Formula; Space group; Case; Functional; Remark; Result; observed
Pb2OFCl; Cmme; (110) face, 10.6 Å slab; GGA-PBEsol; doubtful: it includes the strain energy of another functional's geometry; E_surf 0.38 J/m^2; -
Sr2PdO3; Immm; (001) face, 19.1 Å slab; HSE06@PBE; -; IP 4.03 eV; -
cobalt rhodium oxide; I41/amd; -; GGA-PBEsol; -; maximum local spin moment 2.284 μB; CoRh2O4 (cubic spinel, Fd-3m): ordered moment = 3.11 μB (for Co, 4 K, neutron powder diffraction)
CdHg4S5; I-4m2; neutral vacant S site (site 3 of 3), 30-atom supercell, referenced to the pure elements; MACE-MPA-0+D3(BJ) (machine-learned potential); -; defect formation energy 1.93 eV; -
Sc5AlN6; P2/m; neutral vacant Sc site (site 2 of 3), 24-atom supercell, referenced to the pure elements; r²SCAN; -; defect formation energy 10.34 eV; -
niobium metal; I4/mmm; W at a substitutional site, +1.5% biaxial strain in the (001) plane, 1/32 doping; r2SCAN+SOC; doubtful: it includes the strain energy of another functional's geometry; energy of substitution -0.02 eV; -
barium hydride chloride; -; (100)-oriented film, roughly 9 Å in thickness, outermost Ba sites occupied by Sr; RPBE; -; IP 5.66 eV; -
SnSi2; Imm2; -; GGA-PBEsol; -; atomic volume 24.4 Å3/atom; -